* orthorhombic CaBrCl (space group No. 65): PBEsol mean electron mass 0.64 electron masses
* monoclinic Ba₂Mg₂Sb₃ (space group No. 12): PET-OMat-S (machine-learned potential) lowest optical phonon at the zone centre (negative if imaginary) 43.63 cm⁻¹
* Co2ScO6 (space group P-31m): r²SCAN-L net moment 0.33 μB per atom
* cubic Li₂CdSi (space group No. 216): PET-OMAD-S (machine-learned potential) bulk modulus 52 GPa
* hexagonal SnS (space group No. 194), at p = 1.5 GPa: HSE06 (remark: doubtful: it includes the strain energy of another functional's geometry) enthalpy relative to the rocksalt structure 92.15 meV/atom
* cubic VCo (space group No. 221), uniaxial [111] strain of +3%, laterally clamped: HSE06 calculated band gap 0.00 eV
* hexagonal Ni₇Sn (space group No. 187), in the Ni₇Ge lattice: r2SCAN density of states within about 0.2 eV of the Fermi level 1.243 states/eV per atom, spin polarisation near the Fermi level -68.76 %, largest spin moment on one atom 0.759 μB
* hexagonal Ti₄PbSb (space group No. 187): SevenNet-l3i5 (machine-learned potential) elastic constant C11 63.04 GPa, elastic constant C12 176.1 GPa, elastic constant C13 37.25 GPa, elastic constant C33 225.2 GPa, elastic constant C44 -29.24 GPa
* rhombohedral YGaCO (space group No. 166), in the YAlCO lattice: r2SCAN calculated band gap 1.17 eV
* orthorhombic HfZr₂TiO₈ (space group No. 21), biaxially strained by +1.5% in the (010) plane: GW (G0W0@r²SCAN) calculated band gap 4.73 eV
* cubic Mn₆FeGaO₂ (space group No. 225): PBEsol+DMFT largest lasting moment of a d shell in the paramagnet 3.464 μB, largest instantaneous moment of a d shell 3.650 μB
* tetragonal Mn₄Pt₄Ni (space group No. 139): PBEsol+DMFT (remark: not the ground state) largest lasting moment of a d shell in the paramagnet 3.689 μB, largest instantaneous moment of a d shell 3.831 μB
* orthorhombic Cd₃Zn₂Se₄Te (space group No. 44): PBEsol hole mass (harmonic mean over directions) 0.490 m_e, shear modulus (Hill average) 18.97 GPa, Young's modulus (Hill average) 50.79 GPa, Poisson's ratio (Hill average) 0.339, longitudinal speed of sound in a polycrystal 3.702 km/s
* monoclinic C₂F₆Zn (space group No. 14), at p = 2 GPa: HLE17 (remark: doubtful) mean electron mass 3.06 electron masses
* hexagonal BeSe₂ (space group No. 194), at p = 2 GPa: HSE06 density of states within about 0.2 eV of the Fermi level 0.069 states/eV per atom, enthalpy relative to the Pnnm structure 98.21 meV/atom
* monoclinic CdSn₂O₂Br₂ (space group No. 12): MS2 (remark: doubtful: it includes the strain energy of another functional's geometry) energy of formation -1.16 eV per atom
* tetragonal HfFeNiSi₂ (space group No. 119): PBEsol energy of formation -0.76 eV per atom
* tetragonal Mn₂IrCo₂PdGa₂ (space group No. 115), at p = 4 GPa: TASK density of states within about 0.2 eV of the Fermi level 0.382 states/eV per atom, spin polarisation near the Fermi level -17.39 %, largest spin moment on one atom 3.777 μB
* B19 TiPt (space group No. 51): SG4 density of states within about 0.2 eV of the Fermi level 0.984 states/eV per atom, mean Fermi velocity 3.344 10⁵ m/s
* monoclinic LaAlSe₂ (space group No. 8), at p = 6 GPa: LDA reflectance at 589 nm 49.83 %, refractive index at 589 nm 3.336, extinction coefficient at 589 nm 2.792, refractive index at 193 nm 1.905, extinction coefficient at 193 nm 2.380
* tetragonal PbMoO₄ (space group No. 88), at p = 16 GPa: r2SCAN mean electron mass 0.92 electron masses
* tetragonal ordered Ga₀.₄Al₀.₆N (space group No. 139): OFR2 calculated smallest direct gap 2.897 eV [experiment: Ga0.4Al0.6N (alloy, wurtzite, P63mc): band gap = 4.72 eV (film, 295 K, optical transmission)]
* tetragonal ordered W₀.₇₅Mo₀.₂₅O₃ (space group No. 107), at p = 3 GPa: CHGNet 0.3.0 (machine-learned potential) volume 14.2 Å³ per atom
* chalcopyrite ZnSiP₂, biaxially strained by +0.8% in the (001) plane: mBJ hole mass (harmonic mean over directions) 0.377 m_e [experiment: unstrained ZnSiP2 (I-42d): hole mass = 0.4 m_e]